According to PBE, Ga2AlSbAs2 [I-4m2] has a directionally averaged hole effective mass (harmonic mean) of 0.081 m_0. At the SevenNet-0 (machine-learned potential) level, Cs4MnAs2Cl12 [R-3m] shows a formation enthalpy of -1.5 eV/atom. At the MS2 level, MoAg [Cmme] (remark: doubtful: it includes the strain energy of another functional's geometry) shows a formation enthalpy of 0.3 eV/atom. At the PBEsol level, CsCl-type AlRu (ε_[111] = -1%, uniaxial) shows a cell volume per atom of 13 Å^3/atom. As measured, unstrained AlRu (Pm-3m) has a volume of 13.39 Å³/atom (diffraction).